Computed values

La2CuSiAl6 [P4mm] by DFT (PBEsol) -> mean atomic volume 19.5 Å^3/atom
Sc3HfGa2C2 [P3m1] by DFT (PBEsol) -> mean atomic volume 16.5 Å^3/atom
Ba2Sr2CaO5 [Cm] by DFT-LDA -> mean atomic volume 17.4 Å^3/atom
Cs2GeF6 (cesium hexafluorogermanate) [Fm-3m] by r2SCAN meta-GGA -> mean atomic volume 20.0 Å^3/atom [experimental value: volume 20.18 Å³/atom (diffraction)]
CuAlO2 [Pna21] by DFT (PBEsol) -> mean atomic volume 10.9 Å^3/atom [experimental value: CuAlO2 (R-3m): volume 10.04 Å³/atom (diffraction)]
Hf2CrIn [P4/mmm] by rev-vdW-DF2 -> mean atomic volume 18.8 Å^3/atom
MgCd5S4Se2 [Cm] by r2SCAN meta-GGA -> mean atomic volume 26.1 Å^3/atom
Ga2TeSe [R3m] by SevenNet-l3i5+D3(BJ) (machine-learned potential) -> mean atomic volume 27.7 Å^3/atom
SnPtS2Te2 [P2/m], -3.6% uniaxial strain along [100] by rVV10 (remark: doubtful: it relaxed to a cell whose proportions differ from the given one's by over 8%) -> mean atomic volume 25.5 Å^3/atom
AgIr7 [P4/mmm], -1.5% biaxial strain in the (110) plane by r2SCAN meta-GGA -> mean atomic volume 14.3 Å^3/atom
Ta3Fe [P4/mmm] by PET-OMat-S (machine-learned potential) -> mean atomic volume 16.4 Å^3/atom
BaSrCdAs2 [Cmc2_1] by PET-OMAD-S (machine-learned potential) -> mean atomic volume 29.6 Å^3/atom